First-principles data

* A15 Nb3Pb (Pm-3n): B3LYP volume 20 Å3/atom [lab value: volume = 18.30 Å³/atom (diffraction)]
* mohite (Cu2SnS3): r²SCAN ΔE_f -0.4 eV per atom [lab value: formation enthalpy = -263.8 kJ/mol (powder, measured enthalpy of 2CuS + SnS reaction)]
* Ca4LaO(BO3)3 (Cm, no. 8): PBE0 computed band gap E_g 6.8 eV
* KCu3S2 (C2/m, no. 12): PBE+D3 a 14.380 Å, unit-cell parameter b 3.831 Å, c-axis length 8.109 Å, lattice angle β 113.15 deg [lab value: a = 14.773, b = 3.946, c = 8.182 Å (single crystal, X-ray diffraction, on the paper's own axes)]
* orthorhombic PtSi (Pnma): optB86b-vdW a 5.649 Å, unit-cell parameter b 3.619 Å, c-axis length 5.961 Å [lab value: a = 5.93 Å (oP8, on the paper's own axes)]
* H3PO4 (P2_1/c, no. 14): vdW-DF2 computed E_g (direct) 5.46 eV
* LiCrGe2O6 pyroxene: BLYP bulk modulus K 88 GPa
* marcasite-type RuSb2 (Pnnm, no. 58): PBE0 computed E_g (direct) 1.56 eV [lab value: smallest direct gap = 0.79 eV (orthorhombic marcasite-type, single crystal, along c, infrared reflectivity)]
* Li2BeF4 (R-3): B3LYP ΔE_f -3.4 eV per atom [lab value: formation enthalpy = -2273.6 kJ/mol (phenacite type, 298.15 K, derived from calorimetric enthalpies of mixing)]
* Mn3Sn (P6_3/mmc, no. 194): rVV10 volume 14 Å3/atom [lab value: volume = 15.77 Å³/atom (diffraction)]
* NdB4 (P4/mbm): HSEsol volume 11 Å3/atom [lab value: volume = 10.56 Å³/atom (diffraction)]
* α-MoSi2 (I4/mmm): BEEF-vdW bulk modulus K 207 GPa [lab value: bulk modulus = 191.8 GPa (tetragonal, sample density 5.991 g/cm3, about 96% dense)]
* Rb2ZrF6 (P-3m1, no. 164): r²SCANh computed band gap E_g 8.8 eV
* RbTbSe2 (R-3m, no. 166): revPBE+D3 ΔE_f -1.8 eV per atom
* InBr (Cmcm, no. 63): HSE (remark: of the electrons alone, at long wavelengths) refractive index n 2.46, optical anisotropy Δn 0.183
* rock-salt SrO (Fm-3m), on the r2SCAN structure: r²SCAN with independent particles and r²SCAN's gap ε_inf 3.58 [lab value: electronic permittivity = 3.31 (square of refractive index, labelled sodium D line)]
* PrAlO3 (R-3c, no. 167): AM05 (remark: 4f levels left out) computed band gap E_g 4.1 eV
* NaFeO2 (Pna21): BLYP a 5.790 Å, unit-cell parameter b 7.095 Å, c-axis length 5.511 Å [lab value: a = 5.672, b = 7.136, c = 5.377 Å (diffraction, on the paper's own axes)]
* Ba3Bi2TeO9 (P-3c1, no. 165): HSE a 6.199 Å, c-axis length 14.806 Å [lab value: a = 6.183, c = 14.864 Å (diffraction)]
* Rh2TiSn (I4/mmm, no. 139): r²SCAN volume 16 Å3/atom
* Fe2MnSi (Fm-3m): vdW-DF3-opt2 (remark: in its own antiferromagnetic order) net magnetic moment μ 0.0 μ_B/atom [lab value: saturation moment per atom = 0.55 μB (polycrystal, 3 K, vibrating sample magnetometry)]
* LuMnO3 (P63cm): vdW-DF-cx C33 355 GPa, C44 94.7 GPa, C66 53.1 GPa
* IrGe (Pnma): r²SCAN ΔE_f -0.3 eV per atom [lab value: formation enthalpy = -66.21 kJ/mol, or -0.3431 eV/atom (direct synthesis calorimetry)]
* Rb4Ge(P2S6)2 (C2/c, no. 15): optB86b-vdW ΔE_f -0.7 eV per atom
* Li2In2SiS6 (Cc, no. 9): r²SCAN volume 22 Å3/atom [lab value: volume = 21.87 Å³/atom (296 K, diffraction)]
* EuCd2P2 (P-3m1, no. 164): GGA-PBEsol volume 22 Å3/atom
* ZnTe: LAK volume 30 Å3/atom [lab value: volume = 28.08 Å³/atom (diffraction)]
* Sr2CuO2Cl2 (I4/mmm): PBE0 volume 18 Å3/atom [lab value: volume = 17.63 Å³/atom (diffraction)]
* Cu2CoSnS4 (I-42m, no. 121): r²SCAN+D4 computed E_g (direct) 0.77 eV
* CdTe: revPBE+D3 ν_TO(Γ) 145 cm-1 [lab value: zone-centre TO phonon = 142 cm⁻¹ (zincblende, 77 K)]
* CsBa2SnS4Cl (P2_1/c, no. 14): BLYP ΔE_f -1.6 eV per atom
* Zr5Pb3 (P6_3/mcm, no. 193): revPBE+D3 ΔE_f -0.3 eV per atom [lab value: formation enthalpy = -404 kJ/mol (give or take 0.032, by direct synthesis calorimetry)]